Calculated properties

crystal; symmetry; case; method; remark; result; lab value
Rb₂MoOBr₅; I4mm; on the lattice of Cs2MoOBr5; DD-PBE0; -; computed band gap 3.98 eV; -
w-BN; P63mc; -; DD-r²SCANH; -; computed min. direct gap 10.97 eV; BN (hexagonal layered, P63/mmc): smallest direct gap = 6.36 eV (film, 300 K, photocurrent excitation spectroscopy)
Si₃C; P6₃mc; on the lattice of Ge3C; rev-vdW-DF2; -; D(E) averaged from about 0.2 eV below to about 0.2 eV above E_F 0.073 states/eV per atom; -
HfVPd₂Si₄; P4/mmm; -; PET-MAD-S 1.6 (machine-learned potential); without LO-TO splitting; highest Γ-point phonon frequency 318 cm-1; -
ZrTi₂Ni₃Si₃; P3m1; -1.5% biaxial strain in the (0001) plane; MACE-MPA-0 (machine-learned potential); -; "strain energy E_s 5.719 meV per atom; average in-plane stress (tensile positive) -4.093 GPa"; -
BeSnSb₂; I4̄2d; -; HSE06; -; atomic volume 27.9 Å³/atom; -
IrPtSi; F-43m; -; HSE06; -; "D(E) averaged from about 0.2 eV below to about 0.2 eV above E_F 0.234 states/eV per atom; mean Fermi velocity ⟨v_F⟩ 13.06 10⁵ m/s"; -
InBiTa₂O₈; P1̄; +1.6% biaxial strain in the (001) plane; r2SCAN; -; computed min. direct gap 3.577 eV; -
Zr₃TiV₄Ge₄; I4mm; -; PBEsol; -; "stiffness matrix element C33 318.3 GPa; stiffness matrix element C44 98.16 GPa; Hill-averaged Poisson ratio 0.312; v_L (polycrystal) 6.000 km/s; transverse elastic wave velocity in the polycrystal 3.138 km/s; Debye temperature Θ_D from the average sound velocity 414.6 K"; -
Na4Ca4AsP3; P-43m; -; PBEsol; -; static dielectric constant ε_0 10.3; -
ordered Sn₀.₅Ge₂.₅C; R3m; -1.5% biaxial strain in the (0001) plane; HSE06; -; atomic volume 18.1 Å³/atom; -
La4S4TeSe; C2/m; -; HSE06; doubtful: it includes the strain energy of another functional's geometry; energy of mixing ΔE_mix (reference states: La₂S₂Te and La₂S₂Se, both in space group Immm) 9.71 meV per atom; -
Ga₃Bi₃TeSe₅; Cm; -; r2SCAN; -; "mean nearest-neighbour (NN) distance of tellurium for a coordination number of 6 3.103 angstrom; mean nearest-neighbour (NN) distance of selenium for a coordination number of 6 2.998 angstrom"; -
SeO2; P212121; -; r2SCAN; doubtful: it includes the strain energy of another functional's geometry; E_form -0.68 eV per atom; SeO2 (P42/mbc): formation enthalpy = -230.1 kJ/mol (298 K)
LaNi₄Sn; Cmmm; -; r2SCAN; -; D(E) averaged from about 0.2 eV below to about 0.2 eV above E_F 0.734 states/eV per atom; -
LiAl₂NbO₆; R3; -; HSE12s; -; computed band gap 5.45 eV; -